{"formula": "Mg5Pt2AgIn2", "sg": "P4/mbm", "xc": "r2SCAN", "volume per atom [Å³ per atom]": 19.6}
{"formula": "Cd4GeSe6", "sg": "Cc, #9", "experiment": "volume 26.27 Å³/atom (293 K, diffraction)", "xc": "r²SCAN+rVV10", "volume per atom [Å³ per atom]": 26.4}
{"formula": "WMo3B4", "sg": "Imm2", "xc": "r2SCAN", "volume per atom [Å³ per atom]": 10.3}
{"formula": "K3NiBrF6", "sg": "P4/mbm, #127", "xc": "r²SCAN+U", "volume per atom [Å³ per atom]": 18.4}
{"formula": "AlPSe4", "sg": "C2/c, #15", "xc": "r²SCAN+rVV10", "volume per atom [Å³ per atom]": 28.0}
{"formula": "Na3Ca2US6", "sg": "C2/m", "xc": "r2SCAN", "volume per atom [Å³ per atom]": 23.0}
{"formula": "Y2Co2SnSiC", "sg": "Cm", "xc": "r2SCAN", "volume per atom [Å³ per atom]": 16.9}
{"formula": "Pd6Zn5Si", "sg": "Immm, #71", "xc": "r2SCAN", "volume per atom [Å³ per atom]": 13.9}
{"formula": "Cu6CoO8", "sg": "Fm-3m, #225", "xc": "r²SCAN+U", "volume per atom [Å³ per atom]": 12.1}
{"formula": "In6IrSe2S", "sg": "P1, #1", "xc": "r²SCAN+rVV10", "volume per atom [Å³ per atom]": 26.9}
{"formula": "ZrTiRh2", "sg": "P4/mmm, #123", "xc": "r2SCAN", "volume per atom [Å³ per atom]": 16.1}
{"formula": "LaY2Ir", "sg": "Pnma, #62", "xc": "r2SCAN", "volume per atom [Å³ per atom]": 28.8}